[HSE06+D3] Mg2Ga2Se3S2 (P-3m1): calculated energy gap = 1.78 eV
[HSE] Cs4Ga2(NH2)(OH)2F7 (P1): calculated energy gap = 5.07 eV
[GGA-PBEsol] CsSc16Te20 (P-6m2): calculated energy gap = 0.00 eV
[HSE] cadmium zirconate (Pnma): calculated energy gap = 4.16 eV
[HSE] Cs2ZrTi3O9 (P6_3/m): calculated energy gap = 5.66 eV
[DD-r2SCANH with spin-orbit coupling] MgZnBe2Te4 (Pc): calculated energy gap = 2.97 eV
[HSE] caesium auride (Fm-3m): calculated energy gap = 2.37 eV [observed: CsAu (Pm-3m): band gap 2.5 eV]
[r²SCAN] yttrium(II) oxide (R-3m): calculated energy gap = 0.00 eV
[r2SCAN+rVV10] MnSn3O8 (Pmmm): calculated energy gap = 0.71 eV
[r2SCAN+rVV10] Cs4GeTe4 (P-43n): calculated energy gap = 1.81 eV
[r²SCAN] Ag2Cu2TeO6 (C2/m): calculated energy gap = 0.98 eV
[HSE] zinc blende lithium fluoride: calculated energy gap = 10.10 eV [observed: LiF (Fm-3m): band gap 14.4 eV]
[r²SCAN] RbNbTe2 (P6_3/mmc): calculated energy gap = 0.70 eV
[HSE] CsRbSn2P2 (P3m1): calculated energy gap = 1.11 eV
[HSE06 with spin-orbit coupling] Ca2AuBi (P21/m): calculated energy gap = 0.50 eV
[HSE] LiBeSnPN4 (Pc): calculated energy gap = 3.62 eV